crystal; symmetry; case; functional; remark; result; observed
K2LiScI2Br4; I4/m; +1.5% biaxial strain in the (110) plane; DFT-PBEsol; -; volume 31.4 Å³ per atom; -
GeMgO3; P2_1/m; +1.2% biaxial strain in the (001) plane; SevenNet-0+D3(BJ) (machine-learned potential); without LO-TO splitting; highest zone-center phonon 829 cm⁻¹; unstrained GeMgO3 (R-3): highest zone-centre phonon 722 cm⁻¹ (powder, Raman and infrared spectroscopy)
21R-CSi; -; +3.6% uniaxial strain along [1-100]; DFT-PBEsol; without LO-TO splitting; highest zone-center phonon 926 cm⁻¹; unstrained CSi (3C (zinc blende), F-43m): highest zone-centre phonon 797.5 cm⁻¹ (292 K, FTIR reflectance)
α′-Ag3In; Pm-3m; -; HISS; -; volume 18.6 Å³ per atom; volume 17.79 Å³/atom (diffraction)